DFT results

DFT (PBE) run on aragonite-type neodymium orthoborate finished: average volume per atom = 12.0 Å3/atom [experiment: volume = 11.73 Å³/atom (diffraction)]
vdW-DF-cx run on LaAuI (P3̄m1) finished: average volume per atom = 33.8 Å3/atom
r²SCAN+rVV10 run on KBiHfS₄ (P2₁/m) finished: average volume per atom = 28.0 Å3/atom
r2SCAN meta-GGA run on Ca₃Lu₅Ni₄Ge₁₂ (Pmmm) finished: average volume per atom = 19.4 Å3/atom
DFT (PBE) run on PbFCl-type CaBrF (P4/nmm) finished: average volume per atom = 23.0 Å3/atom
r2SCAN meta-GGA run on ZnMnN2 (P1) finished: average volume per atom = 11.2 Å3/atom
r2SCAN meta-GGA run on TiFe₆Ga₆ (C2/m) finished: average volume per atom = 13.7 Å3/atom
r2SCAN meta-GGA run on Rb₅Ba₂MnSi₂ (Amm2) finished: average volume per atom = 57.7 Å3/atom
r²SCAN+rVV10 run on NaLuSi2O4(OH)4 (P1) finished: average volume per atom = 9.1 Å3/atom
r²SCAN+U run on Mn₃VO₆ (R3) finished: average volume per atom = 10.4 Å3/atom
DFT (PBE) run on BaCoAl₈ (Fm3̄m) finished: average volume per atom = 20.4 Å3/atom
r2SCAN meta-GGA run on Ag2F5 (C2/m) finished: average volume per atom = 16.2 Å3/atom [experiment: Ag2F5 (P-1): volume = 13.96 Å³/atom (diffraction)]